Calculated properties

RhTaO$_4$ [No. 109], temperature: 300 / r2SCAN meta-GGA / c-axis lattice thermal conductivity at 300 K from the Boltzmann transport equation with r2SCAN 14.92 W m-1 K-1
CdAlGe$_3$Si$_3$AsS [No. 160], temperature: 300 / r2SCAN meta-GGA / c-axis lattice thermal conductivity at 300 K from the Boltzmann transport equation with r2SCAN 6.07 W m-1 K-1 / relative increase in r²SCAN κ$_{lat}$ at T = 300 K on removing phonon-isotope scattering 14.4 %
Sr$_3$Au$_2$Al$_2$O$_5$ [No. 199], temperature: 300 / r2SCAN meta-GGA / c-axis lattice thermal conductivity at 300 K from the Boltzmann transport equation with r2SCAN 0.79 W m-1 K-1
Tl$_3$ScSi$_2$Te$_6$ [No. 163], temperature: 300 / r²SCAN+rVV10 / c-axis lattice thermal conductivity at 300 K from the Boltzmann transport equation with r2SCAN 0.37 W m-1 K-1
BiAsO$_4$ (bismuth arsenate) [No. 141], temperature: 300 / r2SCAN meta-GGA / c-axis lattice thermal conductivity at 300 K from the Boltzmann transport equation with r2SCAN 4.27 W m-1 K-1
K$_8$SnBi$_4$ [No. 227], temperature: 300 / r²SCAN+rVV10 / c-axis lattice thermal conductivity at 300 K from the Boltzmann transport equation with r2SCAN 0.70 W m-1 K-1
Sn2Ge [P42/ncm], temperature: 300 / r2SCAN meta-GGA / c-axis lattice thermal conductivity at 300 K from the Boltzmann transport equation with r2SCAN 13.09 W m-1 K-1
SnGe$_4$Si$_3$ [No. 121], temperature: 300 / r2SCAN meta-GGA / c-axis lattice thermal conductivity at 300 K from the Boltzmann transport equation with r2SCAN 32.45 W m-1 K-1
YAlO3 [Pnma], temperature: 300, grain: 20 / r2SCAN meta-GGA / c-axis lattice thermal conductivity at 300 K from the Boltzmann transport equation with r2SCAN 12.53 W m-1 K-1 [observed: thermal conductivity = 11 W/(m K) (orthorhombic, single crystal, 300 K, undoped)]
Rb$_2$CuNbTe$_4$ [No. 70], temperature: 300 / r²SCAN+rVV10 / c-axis lattice thermal conductivity at 300 K from the Boltzmann transport equation with r2SCAN 0.27 W m-1 K-1
AlSi$_2$C$_2$N [No. 160], temperature: 300 / r2SCAN meta-GGA / c-axis lattice thermal conductivity at 300 K from the Boltzmann transport equation with r2SCAN 214.54 W m-1 K-1
Li2HfTiRh2GeSi [R3m], temperature: 300 / r2SCAN meta-GGA / c-axis lattice thermal conductivity at 300 K from the Boltzmann transport equation with r2SCAN 9.24 W m-1 K-1
G-type Nd2Si2O7 [P21/c], temperature: 300 / r2SCAN meta-GGA / c-axis lattice thermal conductivity at 300 K from the Boltzmann transport equation with r2SCAN 1.54 W m-1 K-1 [observed: Nd2Si2O7 (P41): thermal conductivity = 1.2 W/(m K) (polycrystal, 295 K, steady-state thermoreflectance)]
MgCd$_2$As$_2$ [No. 137], temperature: 300 / r²SCAN+rVV10 / c-axis lattice thermal conductivity at 300 K from the Boltzmann transport equation with r2SCAN 1.13 W m-1 K-1
Rb2NaTlZn6O8 [P21], temperature: 300 / r2SCAN meta-GGA / c-axis lattice thermal conductivity at 300 K from the Boltzmann transport equation with r2SCAN 1.52 W m-1 K-1
MgBeO$_2$ [No. 122], temperature: 300 / r2SCAN meta-GGA / c-axis lattice thermal conductivity at 300 K from the Boltzmann transport equation with r2SCAN 30.05 W m-1 K-1
WO$_3$ (tungsten(VI) oxide) [No. 5], temperature: 300 / r2SCAN meta-GGA / c-axis lattice thermal conductivity at 300 K from the Boltzmann transport equation with r2SCAN 1.48 W m-1 K-1
Ac$_2$Sn$_2$O$_7$ [No. 227], temperature: 300, grain: 20 / r2SCAN meta-GGA / c-axis lattice thermal conductivity at 300 K from the Boltzmann transport equation with r2SCAN 6.82 W m-1 K-1
La2HgO4 [P-3m1], temperature: 300 / r2SCAN meta-GGA / c-axis lattice thermal conductivity at 300 K from the Boltzmann transport equation with r2SCAN 5.44 W m-1 K-1
Ge$_{10}$Se$_3$ [No. 204], temperature: 300 / r²SCAN+rVV10 / c-axis lattice thermal conductivity at 300 K from the Boltzmann transport equation with r2SCAN 5.05 W m-1 K-1
sulvanite-type copper tantalum telluride, temperature: 300 / r²SCAN+rVV10 / c-axis lattice thermal conductivity at 300 K from the Boltzmann transport equation with r2SCAN 5.07 W m-1 K-1
Mg$_2$ZrSnO$_6$ [No. 146], temperature: 300 / r2SCAN meta-GGA / c-axis lattice thermal conductivity at 300 K from the Boltzmann transport equation with r2SCAN 9.69 W m-1 K-1
AlS (aluminum monosulfide) [No. 10], temperature: 300 / r2SCAN meta-GGA / c-axis lattice thermal conductivity at 300 K from the Boltzmann transport equation with r2SCAN 2.74 W m-1 K-1
Rb2TaSbO6 [Fm-3m], temperature: 300 / r2SCAN meta-GGA / c-axis lattice thermal conductivity at 300 K from the Boltzmann transport equation with r2SCAN 15.39 W m-1 K-1
Zn4BiSb7 [P21], temperature: 300 / r²SCAN+rVV10 / c-axis lattice thermal conductivity at 300 K from the Boltzmann transport equation with r2SCAN 5.24 W m-1 K-1
NaTl$_6$In$_7$S$_{14}$ [No. 148], temperature: 300 / r2SCAN meta-GGA / c-axis lattice thermal conductivity at 300 K from the Boltzmann transport equation with r2SCAN 0.69 W m-1 K-1
Y$_8$Pt$_8$O$_{27}$ [No. 5], temperature: 300, grain: 50 / r2SCAN meta-GGA / c-axis lattice thermal conductivity at 300 K from the Boltzmann transport equation with r2SCAN 14.05 W m-1 K-1 / bulk-normalised phonon thermal conductivity κ$_{ph}$/κ$_{ph}$,bulk at grain size d = 50 nm and T = 300 K (r2SCAN) 27 %
Mg$_6$Cd$_2$SeS$_7$ [No. 156], temperature: 300 / r2SCAN meta-GGA / c-axis lattice thermal conductivity at 300 K from the Boltzmann transport equation with r2SCAN 2.49 W m-1 K-1
Be$_2$Si$_5$N$_8$ [No. 31], temperature: 300 / r2SCAN meta-GGA / c-axis lattice thermal conductivity at 300 K from the Boltzmann transport equation with r2SCAN 154.00 W m-1 K-1
Nd$_6$WO$_{12}$ [No. 148], temperature: 300 / r2SCAN meta-GGA / c-axis lattice thermal conductivity at 300 K from the Boltzmann transport equation with r2SCAN 4.51 W m-1 K-1
NdTiTaO$_6$ [No. 33], temperature: 300 / r2SCAN meta-GGA / c-axis lattice thermal conductivity at 300 K from the Boltzmann transport equation with r2SCAN 6.90 W m-1 K-1
beta-yttrium pyrosilicate, temperature: 300 / r2SCAN meta-GGA / c-axis lattice thermal conductivity at 300 K from the Boltzmann transport equation with r2SCAN 7.73 W m-1 K-1 / ratio of lattice thermal conductivity to coefficient of linear thermal expansion at 300 K (r2SCAN) 4.83 MW/m [observed: thermal conductivity = 5.4 W/(m K) (295 K)]